DFT results

Task: estimate the r²SCAN+SOC result for lithium substituting for magnesium (LiMg) (site 4 of 4) in rhombohedral Ba₃SrMg₈ (space group R3m, no. 160) (substitution level 1/32).
Answer: density of states within about 0.4 eV of the Fermi energy 0.832 states/eV per atom

Task: estimate the MACE-MPA-0 (machine-learned potential) result for gallium substituting for silicon (GaSi) (site 10 of 10) in monoclinic SnSi₁₀C (space group Pm, no. 6) (substitution level 1/40).
Answer: substitution energy 0.40 eV

Task: estimate the HSEsol result for tetragonal Ru₂IrSi₃ (space group P4/mmm, no. 123).
Answer: theoretical Eg 0.00 eV

Task: estimate the SevenNet-l3i5 (machine-learned potential) result for Sc4WRu5 (space group P4/mmm).
Answer: wavenumber of the lowest-lying optical phonon at the Brillouin zone centre (negative if imaginary) 42.05 cm⁻¹

Task: estimate the HSE06 result for tetragonal WIr₂Al (1 1 0) (space group P4/mmm, no. 123) (4.0 Å slab) (remark: doubtful: it includes the strain energy of another functional's geometry).
Answer: surface energy 3.11 J/m^2

Task: estimate the r2SCAN result for Ti2VSi2 (space group P4/mbm).
Answer: volume 14.5 Å³/atom

Q: What does PBEsol+SOC give for rhombohedral RbEuS₂ (space group R3̄m, no. 166)?
A: The density of states within about 0.4 eV of the Fermi energy is 1.209 states/eV per atom, the highest spin magnetic moment among all atomic sites is 6.157 μB and the largest orbital moment magnitude on any atom is 0.853 μB.

Q: What does PET-OMat-S+D3(BJ) (machine-learned potential) give for In5P2As3 (space group I-4m2)?
A: The C44 is 36.91 GPa, the Voigt-Reuss-Hill Poisson ratio ν_VRH is 0.295, the theoretical Vickers hardness (Hv, empirical model) is 4.121 GPa, the aggregate compressional wave velocity VP is 4.236 km s⁻¹, the speed of sound (shear waves, polycrystal) is 2.285 km s⁻¹ and the Debye characteristic temperature from elastic data is 252.0 K.

Q: What does DD-RSH-CAM give for alpha-cristobalite GeO2 (space group P41212)?
A: The theoretical maximum gap around the Fermi energy is 8.371 eV and the theoretical highest occupied to lowest unoccupied eigenvalue gap is 8.371 eV.
In experiments on GeO2 (rutile, P42/mnm), the band gap is 4.68 eV.

Task: estimate the r2SCAN result for tetragonal Sr₂Pt₄GaAl₃ (space group P4̄m2, no. 115).
Answer: unit-cell edge length a 4.441 Å and lattice constant c 10.02 Å

Task: estimate the PBEsol result for the neutral gallium vacancy (VGa) in cubic La₆Ga₂NO (space group Fm3̄m, no. 225) (30 atoms per supercell).
Answer: density of states within about 0.4 eV of the Fermi energy 0.753 states/eV per atom

Task: estimate the PBEsol result for monoclinic V₄Cr₃ (0 1 0) (space group Cm, no. 8) (7.2 Å slab).
Answer: density of states within about 0.2 eV of the Fermi energy 1.254 states/eV per atom

Task: estimate the rev-vdW-DF2 result for β-Nb₂C (112̄0) (10.8 Å slab).
Answer: work function Φ 3.63 eV

Task: estimate the r2SCAN result for MgZn3V2O8 (space group R-3m).
Answer: highest spin magnetic moment among all atomic sites 1.041 μB and formation energy referenced to the Fd3̄m phases of Mg₂VO₄ and Zn₂VO₄ -3.539 meV per atom

Task: estimate the HSE06 result for aluminum substituting for zinc (AlZn) (next to 12 Zn) in cubic TaZn₇ (space group Fm3̄m, no. 225) (substitution level 1/28).
Answer: substitution energy 0.10 eV

Q: What does BEEF-vdW give for the (010) surface of Ba2Au2Sn (space group Immm) (12.8 Å film) (remark: doubtful: it includes the strain energy of another functional's geometry)?
A: The surface energy is 0.43 J/m^2.

Task: estimate the PBEsol result for monoclinic SrMg₅Se₅S (space group Cm, no. 8) (remark: doubtful).
Answer: electron band mass 0.16 m_e

Q: What does HSE06 give for tetragonal Zr₂Sn (1 0 1) (space group I4/mcm, no. 140) (4.4 Å slab) (remark: doubtful: it includes the strain energy of another functional's geometry)?
A: The surface energy is 1.58 J/m^2.

Q: What does r²SCAN+SOC give for a neutral hafnium-on-titanium antisite defect (HfTi) (site 2 of 2) in monoclinic HfTi₃Mo₄C₈ (space group P2/m, no. 10) (32-atom cell, chemical potentials of the pure elements) (remark: doubtful: it includes the strain energy of another functional's geometry)?
A: The defect formation energy is 0.16 eV.

Task: estimate the r2SCAN result for triclinic Co₇RhZn₄B₄ (space group P1, no. 1).
Answer: ΔHf -0.10 eV per atom

Task: estimate the r2SCAN result for rhombohedral Au₂CuZn₄ (0001) (space group R3̄m, no. 166) (6.8 Å slab).
Answer: theoretical Eg 0.00 eV

Task: estimate the PET-MAD-S 1.6 (machine-learned potential) result for trigonal ScHfN (space group P3m1, no. 156).
Answer: wavenumber of the lowest-lying optical phonon at the Brillouin zone centre (negative if imaginary) 139.1 cm⁻¹

Task: estimate the HSE06 result for the neutral lanthanum vacancy (VLa) in tetragonal LaRh₂GaGe (space group I4mm, no. 107) (25-atom cell, chemical potentials of the pure elements) (remark: doubtful: it includes the strain energy of another functional's geometry).
Answer: defect formation energy 4.43 eV

Q: What does HSE06 give for the neutral cesium vacancy (VCs) in orthorhombic CsPb₂Cl₅ (space group Immm, no. 71) (32 atoms per supercell)?
A: The theoretical maximum gap around the Fermi energy is 4.250 eV and the theoretical highest occupied to lowest unoccupied eigenvalue gap is 0.000 eV.
Experimentally, undoped CsPb2Cl5 (I4/mcm) has an optical gap of 4.46 eV (powder, diffuse reflectance onset).

Q: What does PBEsol give for triclinic CsGaCl₃ (0 1 0) (space group P1̄, no. 2) (19.9 Å slab)?
A: The surface energy is 0.09 J/m^2.

Q: What does r2SCAN give for orthorhombic LaPt₂Ge (space group Pnma, no. 62)?
A: The volume is 20.0 Å³/atom.

Task: estimate the r2SCAN result for orthorhombic VAl₂Fe (space group Fmmm, no. 69).
Answer: ρ_calc 4.872 g/cm³, avg. NN distance rNN 2.674 Å, average bond length from Al to its 12 closest atoms 2.686 Å and average bond length from Fe to its 12 closest atoms 2.686 Å

Task: estimate the r2SCAN result for silicon substituting for gallium (SiGa) (site 2 of 5) in monoclinic Ga₅Al₂Sb₇ (space group Cm, no. 8) (substitution level 1/15).
Answer: unit-cell edge length a 7.535 Å, b-axis length 4.375 Å, lattice constant c 24.90 Å, mean dopant-site bond length (CN = 4) 2.642 Å and change in cell volume per atom 0.588 %

Q: What does LDA give for a neutral platinum-on-nickel antisite defect (PtNi) (site 3 of 3) in rhombohedral PtNi₃O₆ (space group R3, no. 146) (40 atoms per supercell) (remark: doubtful)?
A: The total magnetization of the cell is 0.216 μB and the highest spin magnetic moment among all atomic sites is 1.201 μB.

Task: estimate the PBEsol result for antimony substituting for magnesium (SbMg) in orthorhombic MgCu₂SiS₄ (space group Pmn2₁, no. 31) (substitution level 1/4).
Answer: substitution energy 3.99 eV

Q: What does r²SCAN+SOC give for orthorhombic Ra₂AuO₃ (0 0 1) (space group Immm, no. 71) (13.4 Å slab)?
A: The density of states within about 0.2 eV of the Fermi energy is 0.070 states/eV per atom.

Q: What does mBEEF give for tetragonal TiIrCoGe (1 0 0) (space group I4̄m2, no. 119) (7.7 Å slab)?
A: The work function Φ is 4.46 eV.